ReSSe (space group C2/m, #12) | rVV10 | formation energy: -0.1 eV/atom
KSnH (space group Ama2, #40), -1% biaxial strain in the (001) plane | N12-SX | theoretical band gap: 0.9 eV
CaPtGa (space group P63/mmc, #194) | r2SCAN meta-GGA | formation energy: -0.9 eV/atom
Pb3SnSe3Te (space group R3m, #160) | r2SCAN meta-GGA | hole mass (harmonic mean over directions): 0.126 m_e
TaNb2RuN4 (space group Pmm2, #25) | PET-OMAD-S (machine-learned potential) | lowest optical phonon at the zone centre (negative if imaginary): -204.9 cm⁻¹
Cs3FBr2 (space group P-3m1) | SevenNet-0 (machine-learned potential) | lowest optical phonon at the zone centre (negative if imaginary): 31.87 cm⁻¹
wurtzite InAs (space group P63mc, #186) | evGW0@r2SCAN | theoretical smallest direct gap: 0.355 eV [experiment: InAs (wurtzite, P63mc): band gap 0.44 eV (nanostructure, 300 K, polarized photocurrent spectroscopy)]
TaWMo2P4 (space group Pmm2, #25) | HSE06 hybrid DFT | theoretical band gap: 0.0 eV
TaTiSi2C4 (space group P3m1, #156) | HSEsol (remark: without LO-TO splitting) | highest zone-center phonon: 859 cm-1
Mg3Al (space group Fmmm, #69) | rMS-RPBEl | density of states within about 0.4 eV of the Fermi level: 0.421 states/eV per atom
Hf2MnRh (space group P4/mmm, #123), +1.6% uniaxial strain along [110] | HSE06 hybrid DFT (remark: doubtful) | mean Fermi velocity: 4.658 10⁵ m/s
SrO (space group P63/mmc, #194), started as P63/mmc | DFT (PBEsol) (remark: without LO-TO splitting) | highest zone-center phonon: 317 cm-1 [experiment: SrO (Fm-3m): highest zone-centre phonon 224 cm⁻¹]